First-principles data

Calculations on tetragonal ScIn₂Cl₄F [P4/mmm] with hybrid DFT (HSE06) yield a calculated VBM–CBM gap of 2.61 eV. With r²SCAN+rVV10, we obtain for cubic Mg₂RhH₆ [Fm3̄m] a theoretical density of 3.72 g/cm3, a decomposition energy ΔEd (compound minus competing phases) of 66 meV per atom, an atomisation energy per atom of 2.88 eV atom⁻¹ and a N(EF) of 0.22 per eV per atom. Calculations on LiAgTe [P4/nmm] with r²SCAN+rVV10 yield a mean atomic volume of 23.2 Å^3/atom. Calculations on tetragonal Na₂Ag₂Br₃Cl [P4/mmm] with r²SCAN, of the electrons alone yield a refractive index n of 1.951 and an optical birefringence of 0.055. Calculations on rhombohedral Cs₂TlSbI₆ [R3̄] with r²SCAN+rVV10 yield an E_f of -1.02 eV atom⁻¹. Calculations on tetragonal PbHgF₄ [P4/mmm] with DFT (r2SCAN) yield a theoretical density of 8.57 g/cm3 and an atomisation energy per atom of 3.22 eV atom⁻¹. With DFT (r2SCAN), we obtain for hexagonal vanadium monosulfide (VS) [P6₃/mmc] an E_f of -1.32 eV atom⁻¹. When it is measured, the formation enthalpy is -188 kJ/mol (B8, 298 K). Calculations on cubic SmBiV₂O₈ [I4₁32] with DFT (r2SCAN) yield an electronic part of the relative permittivity (εel) of 4.58, a wavenumber of the softest optical phonon of 29 cm-1, a maximum phonon frequency ω_max at Γ (with NAC) of 938 cm-1 and a negative-permittivity bandwidth in the 770–1250 cm⁻¹ range of 107 cm-1. Calculations on rhombohedral Pb₂Bi₂HgSe₅ [R3̄m] with DFT (r2SCAN) (remark: without LO-TO splitting) yield an ω_max(Γ) of 168 cm-1. Calculations on β-lithium orthotantalate with hybrid DFT (HSE06) yield a calculated direct band gap of 6.30 eV. Measurements on Li3TaO4 (C2/c) find a smallest direct gap of 4.85 eV (diffuse reflectance). With DFT (r2SCAN), we obtain for rhombohedral NaLiTa₂O₄ [R3m] an E_f of -2.48 eV atom⁻¹. Calculations on Ta2MoTc [Fm-3m] with DFT (r2SCAN) yield a r2SCAN electron-phonon resistivity at 300 K in the lowest-resistivity direction of 5.42 uOhm cm, a ratio of the largest to the smallest principal resistivity calculated with r2SCAN of 1, an electrical resistivity due to phonon scattering at 77 K, calculated with Ziman's formula and the r2SCAN functional of 0.65 uOhm cm, a temperature coefficient of the phonon-limited resistivity at 300 K in r2SCAN of 0.377 % per K, a Drude relaxation time at 300 K (r2SCAN) of 18.0 fs and a Drude plasma frequency calculated with r2SCAN of 7.09 eV. With DFT (r2SCAN), we obtain for orthorhombic LaPS [Pnma] (remark: without LO-TO splitting) an ω_max(Γ) of 443 cm-1. With r²SCAN+rVV10, we obtain for orthorhombic NbPd₂ [Immm] a transport spin polarization (negative if minority spins dominate) of 0.0 %, an rms Fermi velocity of 6.17 10⁵ m/s, a lowest intraband plasma frequency over all polarization directions of 4.50 eV, a ρ0λ of 8.4 10⁻¹⁶ Ω m², a ρ0λ along the optimal transport axis of 6.0 10⁻¹⁶ Ω m² and a (ρλ)_max (worst axis) of 15.5 10⁻¹⁶ Ω m². With Boltzmann equation in PET-OMat, on a structure that the potential relaxed and DFT didn't, we obtain for trigonal Ce₂N₂Se [P3̄m1] (temperature: 300) a ratio of coherences' conductivity κC to total lattice thermal conductivity at 300 K (Boltzmann equation, machine-learned force field) of 1 %, a relative weight of the four-phonon channel in the scattering of phonons that carry heat, from MLIP-based Boltzmann transport at 300 K of 6 % and a thermal-conductivity-weighted median phonon mean free path at 300 K from the BTE with a machine-learning interatomic potential of 39.3 nm. With hybrid DFT (HSE06), we obtain for Mg4ScPS4 [P42/m] a calculated VBM–CBM gap of 1.47 eV.